First-principles data

[MS2] zinc-blende InP: V/N = 26 Å³ per atom; vs measured: volume 25.27 Å³/atom (diffraction)
[WC] GeBi2SeTe3, sheet (remark: doubtful): electron affinity (EA) = 5.0 eV
[DFT-PBE] SrCaAl2O6 (space group P4/mmm), at 9 GPa: electronic DOS in a window of about ±0.2 eV centered on the Fermi energy = 0.629 states/eV per atom
[DFT-PBE] NbZr2SiO8 (space group I-4) (remark: doubtful): electronic DOS in a window of about ±0.4 eV centered on the Fermi energy = 0.312 states/eV per atom
[MACE-MPA-0 (machine-learned potential)] Sn2GeSiO8 (space group Cmm2): V/N = 11 Å³ per atom
[DFT-PBEsol] H4FeO2Cl2 (space group C2/m), +1% biaxial strain in the (010) plane: highest spin moment of any atom = 3.274 μB, strain energy E_s = 0.270 meV atom⁻¹, direction-averaged in-plane stress σ_ip (positive for tension) = 0.381 GPa
[DFT (r2SCAN)] LiCr3O8 (space group Pnnm) (remark: not the ground state): magnetic moment per atom = 0.2 μ_B/atom
[DFT-PBE] YGaSc2Al2N6 (space group C2), under 2 GPa: effective mass of electrons = 0.41 m₀
[DFT (r2SCAN)] GaB5P3As3 (space group P3m1): D_calc = 4.400 g/cc, mean nearest-neighbor separation = 2.040 Å, length of lattice vector a = 3.361 Å, c-axis lattice parameter = 17.03 Å, average distance from the B site to its 4 nearest neighbors = 2.043 Å
[DFT-PBE] B2 ScAl: electronic DOS in a window of about ±0.2 eV centered on the Fermi energy = 0.419 states/eV per atom, Voigt–Reuss–Hill shear modulus = 40.15 GPa, polycrystalline Young's modulus (Hill) = 102.4 GPa, stiffness matrix element C11 = 90.70 GPa, stiffness matrix element C12 = 68.54 GPa, stiffness matrix element C44 = 87.66 GPa
[MACE-MPA-0 (machine-learned potential)] Sc2GaAlO6 (space group R3): min. optical phonon freq. at Γ (imag. as negative) = 183.6 cm⁻¹
[SevenNet-0 (machine-learned potential)] In4N3P (space group Pmm2): formation energy = 0.1 eV/atom